DFT (PBEsol) predicts that Cu2Co3Ni3 in P-4m2 has a magnetic moment per atom of 0.8 Bohr magnetons per atom.

DFT (LDA) predicts that τ-MnAl has a magnetic moment per atom of 1.1 Bohr magnetons per atom.

WC gives tetragonal Co₁₅Al₄ in P4/mmm a magnetic moment per atom of 1.1 Bohr magnetons per atom.

LDA (VWN) gives a nanosheet of MnBi₂S₂Te₂ a magnetic moment per atom of 0.7 Bohr magnetons per atom.

DFT (r2SCAN) predicts that hexagonal PdFe₅ in P6̄m2 (on the lattice of PdNi5) has a magnetic moment per atom of 2.4 Bohr magnetons per atom.

WC gives cubic Fe₃Sn in Fm3̄m a magnetic moment per atom of 1.5 Bohr magnetons per atom. As measured, Fe3Sn (P63/mmc) has a net moment of 1.7 μB/atom (at 2 K, by SQUID magnetometry, on a single crystal).

DFT (r2SCAN) gives rhombohedral CoNiTi₂O₆ in R3 (+2.4% uniaxial strain along [0001]) (remark: not the ground state) a magnetic moment per atom of 0.5 Bohr magnetons per atom.

PBE+U predicts that orthorhombic KCaVO₄ in Cmcm has a magnetic moment per atom of 0.0 Bohr magnetons per atom.

DFT (PBEsol) predicts that Sr2ZrRuO6 in I4/m (-1.6% biaxial strain in the (100) plane) has a magnetic moment per atom of 0.2 Bohr magnetons per atom.

DFT (PBE) predicts that AgCrS2 in R3m (-4.5% biaxial strain in the (0001) plane) has a magnetic moment per atom of 0.8 Bohr magnetons per atom.

DFT (LDA) gives trigonal CoNiCu₂ in P3m1 a magnetic moment per atom of 0.5 Bohr magnetons per atom.

DFT (PBEsol) predicts that L11 NiCu (remark: doubtful) has a magnetic moment per atom of 0.1 Bohr magnetons per atom.

DFT (LDA) predicts that orthorhombic CuFeSeTe in Pmm2 (-1.6% biaxial strain in the (001) plane) has a magnetic moment per atom of 0.0 Bohr magnetons per atom.

DFT (PBEsol) gives trigonal Mn₂PBr in P3m1 (remark: not the ground state) a magnetic moment per atom of 1.8 Bohr magnetons per atom.

DFT (r2SCAN) predicts that tetragonal LiFePO₄ in I4̄ (spins ferromagnetic) has a magnetic moment per atom of 0.6 Bohr magnetons per atom. In experiments on LiFePO4 (orthorhombic olivine, Pnma), the saturation moment per atom is 0.6286 μB (single crystal, in a saturating field, 5 K, pulsed-field magnetization).

hybrid DFT (HSE06) gives tetragonal PrBiTe₂Cl₂ in P4mm a magnetic moment per atom of 0.3 Bohr magnetons per atom.